Computed values

Q: What does DFT (PBE) give for Cd4HfSnO8 in P2/m (-0.5% biaxial strain in the (010) plane)?
A: The lattice constant a is 5.583 Å, the lattice constant b is 3.250 Å, the lattice constant c is 10.24 Å, the density is 7.819 g/cm³, the mean distance to the nearest neighbour is 2.149 Å and the shortest distance from Cd to its first shell of neighbours is 2.253 Å.

Q: What does DFT (PBEsol) give for NdMn2Si2 in I4/mmm (+0.75% uniaxial strain along [110])?
A: The lattice constant a is 3.889 Å, the lattice constant c is 10.42 Å, the density is 6.543 g/cm³, the mean distance to the nearest neighbour is 2.483 Å, the shortest distance from Nd to its first shell of neighbours is 3.028 Å and the longest distance from Nd to its first shell of neighbours is 3.250 Å.
When unstrained NdMn2Si2 (I4/mmm) is measured, a = 4.011, c = 10.552 Å (diffraction).

Task: estimate the DFT (PBEsol) result for Li3Ag2F5 in Immm (-1.6% biaxial strain in the (001) plane).
Answer: lattice constant a 2.827 Å, lattice constant b 4.327 Å, lattice constant c 16.79 Å, density 5.362 g/cm³, mean distance to the nearest neighbour 2.028 Å and shortest distance from Ag to its first shell of neighbours 2.280 Å

Q: What does DFT (PBEsol) give for ordered In0.5Ga0.5Sb in P3m1?
A: The lattice constant a is 4.456 Å, the lattice constant c is 14.70 Å, the density is 5.625 g/cm³, the mean distance to the nearest neighbour is 2.713 Å, the shortest distance from Ga to its first shell of neighbours is 2.662 Å and the longest distance from Ga to its first shell of neighbours is 2.700 Å.

Task: estimate the DFT (PBEsol) result for m-HfO2 (at 7.5 GPa).
Answer: lattice constant a 5.008 Å, lattice constant b 5.183 Å, lattice constant c 5.125 Å, density 10.63 g/cm³, mean distance to the nearest neighbour 2.055 Å and shortest distance from Hf to its first shell of neighbours 2.027 Å
As measured, HfO2 (P21/c) has a = 5.117, b = 5.175, c = 5.291 Å (on the paper's own axes). As measured, HfO2 (monoclinic, P21/c) at ambient pressure has a density of 10.3 g/cm³ (powder).

Q: What does DFT (PBEsol) give for PrNi2B2C in I4/mmm (-1.2% biaxial strain in the (110) plane)?
A: The lattice constant a is 3.591 Å, the lattice constant c is 9.946 Å, the density is 7.560 g/cm³, the mean distance to the nearest neighbour is 1.848 Å, the shortest distance from B to its first shell of neighbours is 1.490 Å and the longest distance from B to its first shell of neighbours is 1.490 Å.
When unstrained PrNi2B2C (tetragonal body-centred borocarbide, I4/mmm) is measured, a = 3.7, c = 9.989 Å (single crystal, single-crystal X-ray diffraction).

Q: What does DFT (PBE) give for Sn2CGe in R3m?
A: The lattice constant a is 3.967 Å, the lattice constant c is 20.11 Å, the density is 5.853 g/cm³ and the mean distance to the nearest neighbour is 2.348 Å.

Task: estimate the DFT (PBE) result for Ni2Ti2N3F3 in R3.
Answer: lattice constant a 5.173 Å, lattice constant c 14.86 Å, density 4.514 g/cm³ and mean distance to the nearest neighbour 1.969 Å

Task: estimate the DFT (PBEsol) result for ZrWSi in P-62m (at 3 GPa).
Answer: lattice constant a 6.992 Å, lattice constant c 3.448 Å, density 10.34 g/cm³, mean distance to the nearest neighbour 2.607 Å and mean distance from the W site to its 12 nearest neighbours 2.865 Å

Q: What does DFT (PBE) give for MgLa2TiO6 in P21/c (+3% uniaxial strain along [100])?
A: The lattice constant a is 5.745 Å, the lattice constant b is 5.601 Å, the lattice constant c is 9.710 Å, the density is 5.869 g/cm³, the mean distance to the nearest neighbour is 2.080 Å and the shortest distance from O to its first shell of neighbours is 1.972 Å.
Experiment gives MgLa2TiO6 (P21/c) a = 5.564 Å (powder XRD, on the paper's own axes).

Task: estimate the DFT (PBEsol) result for InLiO in P4/mmm (+1% biaxial strain in the (001) plane).
Answer: lattice constant a 3.011 Å, lattice constant c 4.450 Å, density 5.670 g/cm³, mean distance to the nearest neighbour 2.161 Å, shortest distance from Li to its first shell of neighbours 2.129 Å and longest distance from Li to its first shell of neighbours 2.129 Å

Q: What does rev-vdW-DF2 give for MnOF in Pnma (-0.5% biaxial strain in the (100) plane)?
A: The lattice constant a is 11.38 Å, the lattice constant b is 3.700 Å, the lattice constant c is 3.221 Å, the density is 4.404 g/cm³, the mean distance to the nearest neighbour is 1.898 Å and the shortest distance from Mn to its first shell of neighbours is 1.892 Å.